Computed values

CoAg in P-6m2, hexagonal was studied in DFT-PBEsol, where its net moment equals 0.88 μB/atom.
InGaS3 in Cm, monoclinic was studied in DFT (LDA), where its density equals 4.571 g/cm³, its mean distance to the nearest neighbour equals 2.378 Å, its lattice constant a equals 15.54 Å, its lattice constant b equals 3.718 Å, its lattice constant c equals 7.220 Å and its β of the conventional cell equals 102.1 °.
Experiment gives SnO (Cmc21) a volume of 19.88 Å³/atom (diffraction). SnO in Cmc21, orthorhombic was studied in rev-vdW-DF2, where its volume equals 18.0 Å³/atom.
NaBaIn2GaP4 in P-42m, tetragonal was studied in PET-MAD-S 1.6 (machine-learned potential), where its volume equals 27.7 Å³/atom.
HfMo3S8 in P-6m2 (on the lattice of TiMo3S8) was studied in DFT (LDA), where its density of states within about 0.4 eV of the Fermi level equals 0.117 states/eV per atom.
cubic perovskite SrNbO3 (at p = 5 GPa) was studied in RPBE (remark: doubtful), where its density of states within about 0.2 eV of the Fermi level equals 0.248 states/eV per atom.
Within rigid-ion Morse (force field), ZrTiGe4O12 in C2, monoclinic is found to have a volume of 13.5 Å³/atom.
Within DFT-PBE, HfGeO4 in Cmmm (+0.75% uniaxial strain along [010]) is found to have an energy relative to the unstrained cell of 0.776 meV/atom and a uniaxial stress, positive in tension of 3.329 GPa.
Within DFT (r2SCAN), Ge2As2STe4 in Cm, monoclinic is found to have a density of 5.433 g/cm³, a mean distance to the nearest neighbour of 2.586 Å, a lattice constant a of 13.10 Å, a lattice constant b of 5.735 Å, a lattice constant c of 9.264 Å and a β of the conventional cell of 132.7 °.
Within HSEsol, Hf4S7Se in R3m, rhombohedral is found to have a theoretical smallest direct gap of 1.213 eV.
TaI4 in P4/mcc, tetragonal was studied in hybrid DFT (HSE06), where its theoretical band gap equals 0.00 eV.
Li2Cu2NCl in Immm (+1.5% biaxial strain in the (010) plane) was studied in DFT (r2SCAN) (remark: doubtful), where its hole mass (harmonic mean over directions) equals 1.408 m_e.
Within DFT-PBEsol, a 2D sheet of InSbSeTe2 (using the BiSbSeTe2 cell parameters) (remark: doubtful) is found to have an electron affinity of 4.90 eV.
A 2D sheet of Bi2Te2Se (biaxial in-plane strain ε = +0.75%) was studied in PBE+D3, where its theoretical band gap equals 0.84 eV.
As measured, GeO2 (P42/mnm) has a band gap of 4.68 eV (rutile, 10 K, optical absorption). Within GW (G₀W₀@PBEsol), tetragonal GeO2 is found to have a theoretical smallest direct gap of 3.095 eV.
Within DFT-PBEsol, Ga2Al2Sb3P in P3m1, trigonal (+3% (0001) biaxial strain) is found to have a volume of 27.8 Å³/atom.
Zn2PbGeO6 in R3, rhombohedral was studied in DFT-PBEsol, where its density equals 7.665 g/cm³, its mean distance to the nearest neighbour equals 1.959 Å, its lattice constant a equals 5.239 Å, its lattice constant c equals 13.85 Å and its mean distance from the Pb site to its 6 nearest neighbours equals 2.201 Å.
CdZnSn2O6 in R3, rhombohedral (R3 chemical order, 23% hetero-pairs) was studied in MACE-MPA-0+D3(BJ) (machine-learned potential), where its volume equals 12.7 Å³/atom.
Within DFT-PBE, MnRhCd2 in Fm-3m, cubic (at p = 6 GPa) is found to have a density of states within about 0.2 eV of the Fermi level of 0.592 states/eV per atom, a mean Fermi velocity of 4.635 10⁵ m/s, a spin polarisation near the Fermi level of -29.46 % and a largest spin moment on one atom of 3.631 μB.
Within DFT (LDA), Lu3In2P5 in C2/m is found to have a mean distance from the P site to its 6 nearest neighbours of 2.723 Å.
Within r2SCAN+D3(BJ), CuSe in P4/nmm, tetragonal ([100] axis strained uniaxially by -2.25%) is found to have a density of states within about 0.2 eV of the Fermi level of 0.670 states/eV per atom, a mean Fermi velocity of 4.665 10⁵ m/s, an energy relative to the unstrained cell of 1.952 meV/atom and a uniaxial stress, positive in tension of -1.462 GPa.
Within PBE+D3(BJ), SnSSe in P3m1, trigonal is found to have a bulk modulus of 34 GPa.
BiMnSnO5 in C2/m, monoclinic was studied in PBE+U, where its energy of formation equals -1.50 eV/atom.
In experiments on unstrained LiCl (rock-salt, Fm-3m), the band gap is 9.5 eV (approximate). rock-salt LiCl in Fm-3m, cubic ([001] axis strained uniaxially by +1.6%) was studied in HSE06@PBE, where its theoretical band gap equals 7.79 eV.
Within PBE+D3, In2AsSb in P-4m2, tetragonal (remark: without LO-TO splitting) is found to have a top optical phonon of 201 cm-1.
Within DFT (LDA), Ge2Al2Te5 in P-3m1, trigonal is found to have a volume of 26.0 Å³/atom.
Within MACE-MPA-0 (machine-learned potential), TiSiC2 in P63mc, hexagonal is found to have a volume of 11.6 Å³/atom.
Ti3Nb2Cr3N8 in Pm, monoclinic was studied in DFT-PBEsol, where its lattice constant a equals 5.216 Å, its lattice constant b equals 2.989 Å, its lattice constant c equals 9.685 Å, its density equals 6.682 g/cm³, its mean distance to the nearest neighbour equals 2.067 Å and its β of the conventional cell equals 100.5 °.
ScInNb2O8 in P2, monoclinic (shear strain of +4.5% between the [001] and [010] directions) was studied in DFT-PBE (remark: doubtful), where its hole mass (harmonic mean over directions) equals 2.529 m_e.
Within DFT-PBE, AuInSn3 in Cc is found to have a volume of 26.3 Å³/atom.
Within DFT (r2SCAN), FeNiO3 in R-3, rhombohedral is found to have a net moment of 0.40 μB/atom.
ZrTi3O8 in P2/m, monoclinic (-3% (010) biaxial strain) was studied in SevenNet-l3i5+D3(BJ) (machine-learned potential), where its volume equals 10.8 Å³/atom.